| Formula | Space group | Case | experiment | Theory | Remark | Result |
|---|---|---|---|---|---|---|
| Mg<sub>4</sub>PdSn | I422 | on the lattice of Mg4PdAl | - | HSE12s+SOC | - | density of states within about 0.2 eV of the Fermi level 0.356 states/eV per atom |
| CuPdRhTi | Pmmm | - | - | r²SCAN+D3(BJ)-ATM | - | density of states within about 0.2 eV of the Fermi level 0.228 states/eV per atom; mean Fermi velocity 3.644 10⁵ m/s |
| LiTaTi<sub>2</sub> | P4/mmm | on the lattice of Ti2TaZn | - | HSE | - | density of states within about 0.2 eV of the Fermi level 0.992 states/eV per atom; mean Fermi velocity 3.220 10⁵ m/s |
| CoIr<sub>2</sub>Ta | I-4m2 | - | - | r²SCAN | - | density of states within about 0.2 eV of the Fermi level 0.816 states/eV per atom; mean Fermi velocity 2.764 10⁵ m/s |
| FrH<sub>2</sub>Pt | Cmcm | - | - | r²SCAN | doubtful: the k-mesh, or the interpolation on it, may be too coarse | density of states within about 0.2 eV of the Fermi level 0.155 states/eV per atom |
| AgCu<sub>5</sub> | P-62m | - | - | BEEF-vdW | - | density of states within about 0.2 eV of the Fermi level 0.311 states/eV per atom |
| NiRh<sub>2</sub>Ti<sub>3</sub> | P4/mmm | - | - | rev-vdW-DF2+SOC | - | density of states within about 0.2 eV of the Fermi level 1.310 states/eV per atom |
| LaRhNiGa2 | I-4m2 | on the lattice of SrRhNiGa2 | - | HSE | - | density of states within about 0.2 eV of the Fermi level 0.511 states/eV per atom |
| L10 CoPt | P4/mmm | +2.4% uniaxial strain along [110] | CoPt (P4/mmm): ordered moment 1.7 μB (for Co, on a powder) | HSE | - | density of states within about 0.2 eV of the Fermi level 0.392 states/eV per atom; spin polarisation near the Fermi level -44.68 %; largest spin moment on one atom 2.359 μB |
| VNi2Al | Fm-3m | - | - | GGA-PBEsol | - | density of states within about 0.2 eV of the Fermi level 0.955 states/eV per atom; mean Fermi velocity 2.286 10⁵ m/s |
| RbSi | P3m1 | - | - | rev-vdW-DF2 | - | density of states within about 0.2 eV of the Fermi level 0.373 states/eV per atom; mean Fermi velocity 3.705 10⁵ m/s |
| ZrHfCN | I-4m2 | - | - | HSE | - | density of states within about 0.2 eV of the Fermi level 0.177 states/eV per atom |